ordered Mg<sub>0.5</sub>Zn<sub>0.5</sub>O (No. 156)
functional: DFT (PBEsol)
computed E<sub>g</sub> (direct): 1.705 eV
experimental value: Mg0.5Zn0.5O (alloy, P63mc): band gap = 4.5 eV (film)

ordered Sn<sub>0.75</sub>Ge<sub>0.25</sub>Te (No. 221)
functional: DFT (PBEsol)
crystallographic density D<sub>x</sub>: 6.537 g/cm3
average nearest-neighbor distance: 3.101 Å
unit cell dimension a: 6.202 Å
average distance between Sn and its 6 nearest neighbours: 3.101 Å
average distance between Ge and its 6 nearest neighbours: 3.101 Å

CoPtNi (I4mm), (110) surface, 3.7 Å film
functional: DFT (PBEsol)
WF: 5.30 eV

zinc-blende gallium monoarsenide (110) surface (No. 216), 4.0 Å thick film
functional: DFT (PBE)
remark: doubtful: it includes the strain energy of another functional's geometry
γ<sub>surf</sub>: 0.44 J m⁻²
experimental value: surface energy = 0.73 J/m² (single crystal, (110) face, indentation bend fracture)

wurtzite cadmium(II) selenide (10-10) surface (No. 186), 11.1 Å thick film
functional: HSEsol
E<sub>vac</sub> − E<sub>CBM</sub>: 4.18 eV
experimental value: CdSe (P63mc): electron affinity = 4.87 eV (photoemission ionisation energy minus band gap)

CuLiClBr (11-20) surface (No. 156), 7.8 Å thick film
functional: WC
E<sub>vac</sub> − E<sub>CBM</sub>: 2.48 eV

lead(II) chromate (PbCrO<sub>4</sub>) (No. 65), (010) face, 13.4 Å thick film
functional: DFT (PBEsol)
density of states within about 0.2 eV of the Fermi energy: 0.419 states/eV per atom
spin polarization near E<sub>F</sub>: 86.50 %
maximum site-projected spin moment: 1.674 μ_B

tolbachite (copper dichloride), two-dimensional crystal, 1L
functional: PBEsol+D3
net magnetic moment μ: 0.33 Bohr magnetons per atom

CoRh (No. 187), neutral missing rhodium atom (v<sub>Rh</sub>), (0001)-oriented, in-plane biaxial strain of +2%, supercell size 36 atoms
functional: DFT (PBEsol)
mean outward relaxation of the nearest neighbours around the defect: -0.040 Å
maximum host-atom displacement: 0.066 Å

FeCdBr<sub>4</sub> (No. 12), two-dimensional crystal, number of layers: 2
functional: rVV10
energy of cleavage: 0.28 J m⁻²

MnMgK<sub>2</sub>F<sub>6</sub> (110) surface (No. 12), 12.4 Å thick film
functional: DFT (PBE)
E<sub>vac</sub> − E<sub>CBM</sub>: 1.27 eV

NaK<sub>2</sub>Cl<sub>3</sub> (110) surface (No. 139), 6.2 Å thick film
functional: DFT (PBE)
computed E<sub>g</sub> (direct): 4.817 eV

V2Mo8Ge3Si3 (C2), neutral Mo vacancy (13-fold site), 32-atom cell, from the pure elements
functional: DFT (PBE)
defect formation enthalpy ΔH<sub>f</sub>: 1.58 eV

rhombohedral CrCl3 (R-3)
functional: DFT-LDA
atomic volume: 20.0 Å³ per atom
experimental value: CrCl3 (P3212): volume = 22.60 Å³/atom (diffraction)

BiSbSeTe<sub>2</sub>, tellurium-site phosphorus (P<sub>Te</sub>) (site 2 of 4) in a sheet, 1 out of 8
functional: DFT (PBE)
maximum site-projected spin moment: 0.085 μ_B

HfZrV2H8 (R-3m)
functional: DFT-LDA
remark: doubtful
maximum site-projected spin moment: 0.000 μ_B